Simulation summary

With DFT-r2SCAN, we obtain for K₂MnI₅Br (I4mm) a density of states within about 0.2 eV of the Fermi energy of 0.346 states/eV per atom, a spin polarization near the Fermi level of 31.80 % and a max. atomic spin moment m_s of 3.628 μ_B.
With DFT-r2SCAN, we obtain for VTiSiC₃ (P3m1) (+3.6% shear strain between [11-20] and [1-100]) a mean nearest-neighbour distance of 1.918 Å, a d_min(Ti–first shell) of 1.992 Å and a first-shell Ti bond distance (max.) of 2.112 Å.
With DFT-HSE06, we obtain for MoCrB₂ (Amm2) a ΔE_f of -0.25 eV atom⁻¹.
Calculations on Ta₂Al₃Co₃ (C222) with DFT-PBEsol yield a magnetic moment of 0.12 μB/atom.
With DFT-r2SCAN, we obtain for RbLaO₂ (P6₃/mmc) an electron effective mass m* of 0.79 m_0.
With DSH, we obtain for Sn₂BO₃Br (P321) a calculated bandgap energy of 3.97 eV.
With DFT-PBEsol, we obtain for LuAgF₄ (P4/mmm) (remark: doubtful: two programs disagree under PBEsol) a reciprocal of the direction-averaged inverse hole effective mass of 6.748 m_0.
Calculations on AuAlS₂ (I4/mcm) with DFT-HSE06 yield a ΔE_f of -0.60 eV atom⁻¹.
With DFT-PBEsol, we obtain for CdSnGeZnSe₄ (Pm) a bulk modulus B of 31 GPa.
With PET-OMAD-S+D3(BJ) (machine-learned potential), we obtain for In₃GaSe₄ (R3m) (+3% biaxial strain in the (0001) plane) an E_strain of 12.45 meV/atom and an average in-plane stress (tensile positive) of 2.385 GPa.
With DFT-PBEsol, we obtain for Rb₂In₂PbSn (P4mm) (+1.8% shear strain between [001] and [110]) (remark: without LO-TO splitting) a highest-frequency Γ mode without LO–TO splitting of 135 1/cm.
Calculations on Be₂ZnCd₃Te₆ (P1) with DFT-PBEsol yield a low-frequency dielectric constant of 11.1.
Calculations on Cs₅K₃S₂Se₂ (Cm) (+2.4% uniaxial strain along [100], other dimensions held) with DFT-HSE06 yield a calculated minimum vertical band gap of 2.809 eV.
With PET-MAD-S 1.6 (machine-learned potential), we obtain for CaAgMgSi₂ (I4̄m2) a mean atomic volume of 19.9 A^3/atom.
Calculations on CdZnSeTe (Pmm2) (+3% biaxial strain in the (001) plane) with DFT-r2SCAN yield a cell length a of 4.418 Å, a cell length b of 4.475 Å, a unit-cell edge length c of 5.911 Å, a volumetric mass density of 5.461 g/cm^3, a mean nearest-neighbour distance of 2.606 Å and a d_min(Cd–first shell) of 2.683 Å.
With DFT-PBEsol, we obtain for CoNiFe (Imm2) a ν_VRH of 0.315, a v_L (polycrystal) of 6.179 km s⁻¹, a transverse sound velocity v_t of the polycrystalline aggregate of 3.209 km s⁻¹ and a θ_D from elastic constants of 485.7 K. In experiments on CoNiFe (alloy, Fm-3m), the Poisson's ratio is 0.34 (isotropic average from single-crystal sound velocities).
Calculations on Rh₃NiAl₄ (P4/mmm) with WC yield a mean atomic volume of 13.0 A^3/atom.
With Stillinger-Weber (force field), we obtain for Cd₂Hg₄STe₅ (P3m1) (+0.5% uniaxial strain along [1-100]) a mean atomic volume of 32.2 A^3/atom.
Calculations on KSbSe₂ (R3̄m) with DFT-r2SCAN (remark: without LO-TO splitting) yield a highest-frequency Γ mode without LO–TO splitting of 183 1/cm.
Calculations on ScInAl2O6 (P-3m1) with LAK (remark: doubtful: it includes the strain energy of another functional's geometry) yield a ΔE_f of -3.13 eV atom⁻¹.
Calculations on Cd₅S₄Te (P3m1) with DFT (LDA) (remark: doubtful: it includes the strain energy of another functional's geometry) yield a ΔE_f of -0.57 eV atom⁻¹.
Calculations on Ti₄PtPd (P4/mmm) with PET-OMat-S (machine-learned potential) yield a bulk modulus B of 141 GPa.
With DFT-PBEsol, we obtain for Fe₂Ga₃ (P3̄m1) a mean atomic volume of 14.2 A^3/atom.
With DFT-r2SCAN, we obtain for Ca₃Ta₂O₈ (C2/m) a lowest q = 0 optical phonon frequency ν_opt (minus sign if imaginary) of 47.50 1/cm, a direction-averaged optical dielectric constant of 3.350 and a direction-averaged n(0) of 1.830.